Calculated properties

Calculations on Co2Pd2Cu3 (space group Imm2, #44) (at the lattice parameters of Co2Pd2Ni3) with GGA-PBEsol yield a net magnetic moment μ of 0.56 Bohr magnetons per atom.
Calculations on copper zinc tin sulphide (Cu2ZnSnS4) (space group Ama2, #40) with GGA-PBEsol yield a V/N of 19.5 Å3/atom. When Cu2ZnSnS4 (I-4) is measured, the volume is 20.02 Å³/atom (293 K, diffraction).
Calculations on triclinic niobium trisulphide (+0.8% biaxial strain parallel to (001)) with rev-vdW-DF2 yield a calculated Eg (direct) of 0.507 eV. In experiments on unstrained NbS3 (type II, P21/m), the band gap is 0.38 eV (Peierls (CDW) gap 2Δ, below the Peierls transition, resistivity).
With PBEsol+D3(BJ), we obtain for 2H delafossite copper(I) gallium oxide (+2% [0001] uniaxial strain, lateral dimensions fixed) (remark: doubtful) a hole eff. mass (directional harmonic avg.) of 4.263 m₀.
Calculations on Na2Sc2As2O (space group I4/mmm, #139) (under uniaxial strain of +2.4% in the [001] direction) with HSE (remark: doubtful) yield a calculated Eg (direct) of 0.216 eV.
Calculations on W3MoSe4Te4 (space group Pm, #6) with LDA+SOC yield an electronic density of states near the Fermi level (within about 0.4 eV) of 0.305 states/eV per atom.
Calculations on In4Bi2SeS (space group I-4m2) with SevenNet-0 (machine-learned potential) yield a V/N of 28.0 Å3/atom.
Calculations on InGa3S4 (space group R3m, #160) (P = 4 GPa) with MS0 yield a CBM effective mass of 0.51 m₀.
Calculations on SnClI (space group Pnma, #62) with optB88-vdW yield a calculated Eg (direct) of 2.387 eV.
With MS-B86bl, we obtain for ScCu2GeP (space group I4mm, #107) a V/N of 14.9 Å3/atom.
Calculations on BeZn6S7 (space group R3m, #160) with GGA-PBEsol yield a V/N of 18.5 Å3/atom.
Calculations on BaSrTl4Se4 (space group P2/m, #10) with N12 yield a CBM effective mass of 0.45 m₀.